First-principles data

DFT-r2SCAN predicts that orthorhombic Y4CN (space group Imma, No. 74) has a rigidity modulus of 45.9 GPa, a Young's modulus of 115 GPa, a Poisson coefficient of 0.26, a D_calc of 4.83 g/cm^3, a bulk modulus of 79.0 GPa and an elastic anisotropy (universal index) of 0.68.

DFT-r2SCAN predicts that Zn3BeS4 (space group R3m) has a rigidity modulus of 39.6 GPa, a Young's modulus of 102 GPa, a Poisson coefficient of 0.29, a D_calc of 3.78 g/cm^3, a bulk modulus of 82.0 GPa and an elastic anisotropy (universal index) of 0.69.

DFT-r2SCAN predicts that rhombohedral Ni8TiY3 (space group R3m, No. 160) has a rigidity modulus of 53.7 GPa, a Young's modulus of 143 GPa, a Poisson coefficient of 0.33, a D_calc of 7.55 g/cm^3, a bulk modulus of 139 GPa and an elastic anisotropy (universal index) of 0.08.

DFT-r2SCAN predicts that NaBa3Y3Si6O20 (space group Ama2) has a rigidity modulus of 49.0 GPa, a Young's modulus of 125 GPa, a Poisson coefficient of 0.28, a D_calc of 4.12 g/cm^3, a bulk modulus of 94.6 GPa and an elastic anisotropy (universal index) of 0.12.

r²SCAN+U gives triclinic Nb4MnO12 (space group P1, No. 1) a rigidity modulus of 57.8 GPa, a Young's modulus of 143 GPa, a Poisson coefficient of 0.23, a D_calc of 4.84 g/cm^3, a bulk modulus of 87.3 GPa and an elastic anisotropy (universal index) of 0.35.

DFT-r2SCAN gives tetragonal AlCu4Y2Si3 (space group P-4m2, No. 115) a rigidity modulus of 68.2 GPa, a Young's modulus of 172 GPa, a Poisson coefficient of 0.26, a D_calc of 5.70 g/cm^3, a bulk modulus of 120 GPa and an elastic anisotropy (universal index) of 0.59.

DFT-r2SCAN predicts that Zr5O2N (space group C2/c) has a rigidity modulus of 110 GPa, a Young's modulus of 275 GPa, a Poisson coefficient of 0.25, a D_calc of 6.94 g/cm^3, a bulk modulus of 183 GPa and an elastic anisotropy (universal index) of 0.03.

DFT-r2SCAN gives WFe6Al5 (space group Cmmm) a rigidity modulus of 101 GPa, a Young's modulus of 237 GPa, a Poisson coefficient of 0.18, a D_calc of 7.43 g/cm^3, a bulk modulus of 122 GPa and an elastic anisotropy (universal index) of 0.73.

DFT-r2SCAN gives rhombohedral ZnRhNi2Sc4 (space group R-3m, No. 166) a rigidity modulus of 49.4 GPa, a Young's modulus of 129 GPa, a Poisson coefficient of 0.31, a D_calc of 5.83 g/cm^3, a bulk modulus of 112 GPa and an elastic anisotropy (universal index) of 0.01.

DFT-r2SCAN gives tetragonal AlRu5Hf4 (space group P4/mmm, No. 123) a rigidity modulus of 108 GPa, a Young's modulus of 277 GPa, a Poisson coefficient of 0.28, a D_calc of 12.8 g/cm^3, a bulk modulus of 211 GPa and an elastic anisotropy (universal index) of 0.34.

DFT-r2SCAN gives tetragonal Ga2AgZr (space group P4/mmm, No. 123) a rigidity modulus of 55.7 GPa, a Young's modulus of 143 GPa, a Poisson coefficient of 0.29, a D_calc of 8.03 g/cm^3, a bulk modulus of 113 GPa and an elastic anisotropy (universal index) of 0.25.

DFT-r2SCAN gives hexagonal Pd6SrSb4 (space group P-6m2, No. 187) a rigidity modulus of 28.6 GPa, a Young's modulus of 79.0 GPa, a Poisson coefficient of 0.38, a D_calc of 9.20 g/cm^3, a bulk modulus of 112 GPa and an elastic anisotropy (universal index) of 0.19.

DFT-r2SCAN gives orthorhombic VLaSe3 (space group Pnma, No. 62) a rigidity modulus of 44.1 GPa, a Young's modulus of 111 GPa, a Poisson coefficient of 0.26, a D_calc of 6.22 g/cm^3, a bulk modulus of 76.0 GPa and an elastic anisotropy (universal index) of 0.14.

r²SCAN+rVV10 gives monoclinic Bi2AuSr2 (space group C2/m, No. 12) a rigidity modulus of 18.6 GPa, a Young's modulus of 48.2 GPa, a Poisson coefficient of 0.30, a D_calc of 8.32 g/cm^3, a bulk modulus of 38.5 GPa and an elastic anisotropy (universal index) of 0.66.

r²SCAN+rVV10 gives hexagonal ordered Ba0.25Ca0.75Te (space group P63/mmc, No. 194) a rigidity modulus of 23.7 GPa, a Young's modulus of 59.0 GPa, a Poisson coefficient of 0.25, a D_calc of 4.63 g/cm^3, a bulk modulus of 38.6 GPa and an elastic anisotropy (universal index) of 0.19.

DFT-r2SCAN predicts that rhombohedral Cr8MnZn3Se16 (space group R3m, No. 160) has a rigidity modulus of 35.2 GPa, a Young's modulus of 91.8 GPa, a Poisson coefficient of 0.30, a D_calc of 5.43 g/cm^3, a bulk modulus of 77.5 GPa and an elastic anisotropy (universal index) of 0.28.

DFT-r2SCAN predicts that monoclinic Cu2CeBa2S5 (space group C2/m, No. 12) has a rigidity modulus of 30.7 GPa, a Young's modulus of 77.5 GPa, a Poisson coefficient of 0.26, a D_calc of 4.95 g/cm^3, a bulk modulus of 53.9 GPa and an elastic anisotropy (universal index) of 0.45.

DFT-r2SCAN predicts that orthorhombic Al4Bi2O9 (space group Pbam, No. 55) has a rigidity modulus of 78.7 GPa, a Young's modulus of 195 GPa, a Poisson coefficient of 0.24, a D_calc of 6.21 g/cm^3, a bulk modulus of 122 GPa and an elastic anisotropy (universal index) of 0.31. Experimentally, it has a density of 6.12 g/cm³ and a bulk modulus of 122 GPa (synchrotron powder XRD in diamond anvil cell).

DFT-r2SCAN gives rhombohedral Al9Ni3Gd (space group R32, No. 155) a rigidity modulus of 85.5 GPa, a Young's modulus of 205 GPa, a Poisson coefficient of 0.20, a D_calc of 4.61 g/cm^3, a bulk modulus of 113 GPa and an elastic anisotropy (universal index) of 0.02.

DFT-r2SCAN gives LaIr3Pd2 (space group P6/mmm) a rigidity modulus of 81.1 GPa, a Young's modulus of 215 GPa, a Poisson coefficient of 0.33, a D_calc of 14.4 g/cm^3, a bulk modulus of 206 GPa and an elastic anisotropy (universal index) of 0.21.

DFT-r2SCAN gives AgBi5Nb4O18 (space group Cm) a rigidity modulus of 49.6 GPa, a Young's modulus of 119 GPa, a Poisson coefficient of 0.20, a D_calc of 7.87 g/cm^3, a bulk modulus of 65.5 GPa and an elastic anisotropy (universal index) of 0.35.

DFT-r2SCAN predicts that orthorhombic Ag3Mg2 (space group Fdd2, No. 43) has a rigidity modulus of 30.7 GPa, a Young's modulus of 81.0 GPa, a Poisson coefficient of 0.32, a D_calc of 6.92 g/cm^3, a bulk modulus of 75.1 GPa and an elastic anisotropy (universal index) of 0.95.

DFT-r2SCAN predicts that tetragonal Ga5RhRu4 (space group P4/mmm, No. 123) has a rigidity modulus of 102 GPa, a Young's modulus of 265 GPa, a Poisson coefficient of 0.30, a D_calc of 10.5 g/cm^3, a bulk modulus of 223 GPa and an elastic anisotropy (universal index) of 0.10.

DFT-r2SCAN gives orthorhombic Al6Au2Pt (space group Immm, No. 71) a rigidity modulus of 43.1 GPa, a Young's modulus of 116 GPa, a Poisson coefficient of 0.34, a D_calc of 7.78 g/cm^3, a bulk modulus of 124 GPa and an elastic anisotropy (universal index) of 0.32.